DFT results

Within r2SCAN meta-GGA, the Co-Ni-Ru compound Co$_{8}$Ni$_{23}$Ru (P4/mmm, no. 123) (remark: the magnetic order is undecided) is found to have a largest atomic moment of 2.05 μB, a magnetisation of 1.14 T, a size of the spin polarisation at Fermi level of 68 % and a lead of parallel spins over the best other order of 51 meV per magnetic atom.
the magnesium nickel oxide MgNi$_{4}$O$_{8}$ (R$\bar{3}$m, no. 166) was studied in r2SCAN meta-GGA, where its largest atomic moment equals 1.67 μB, its magnetisation equals 0.00 T and its lead of parallel spins over the best other order equals -9 meV per magnetic atom.
the sodium europium osmium hydride NaEuOsH$_{6}$ (F$\bar{4}$3m, no. 216) was studied in r2SCAN meta-GGA, where its largest atomic moment equals 6.32 μB, its magnetisation equals 0.74 T, its size of the spin polarisation at Fermi level equals 100 % and its lead of parallel spins over the best other order equals 25 meV per magnetic atom.
Within r2SCAN meta-GGA, Rh2Pt3 (I4/mmm) is found to have a largest atomic moment of 0.74 μB, a magnetisation of 0.00 T, a size of the spin polarisation at Fermi level of 0.00 % and a lead of parallel spins over the best other order of -8 meV per magnetic atom.
Magnéli phase Ti$_{7}$O$_{13}$ was studied in r2SCAN+U (remark: the magnetic order is undecided), where its largest atomic moment equals 0.58 μB, its magnetisation equals 0.05 T and its lead of parallel spins over the best other order equals -3 meV per magnetic atom.
Cu3Mo2O9 (Pnma) was studied in r2SCAN+U, where its largest atomic moment equals 0.73 μB, its magnetisation equals 0.00 T and its lead of parallel spins over the best other order equals -10 meV per magnetic atom. Experiment gives it an ordered moment of 0.74 μB (for Cu, the largest of the copper sites' moments, at 1.6 K, by neutron diffraction, on a powder).
Within r2SCAN meta-GGA, V2Al (Fmmm) (remark: the magnetic order is undecided) is found to have a largest atomic moment of 0.52 μB, a magnetisation of 0.00 T, a size of the spin polarisation at Fermi level of 0.00 % and a lead of parallel spins over the best other order of -1 meV per magnetic atom.
Within r2SCAN+rVV10, the Ca-Mg-Ti-Bi compound Ca$_{16}$Mg$_{7}$TiBi$_{16}$ (P1, no. 1) (remark: the magnetic order is undecided) is found to have a largest atomic moment of 1.47 μB, a magnetisation of 0.02 T and a lead of parallel spins over the best other order of 0.0 meV per magnetic atom.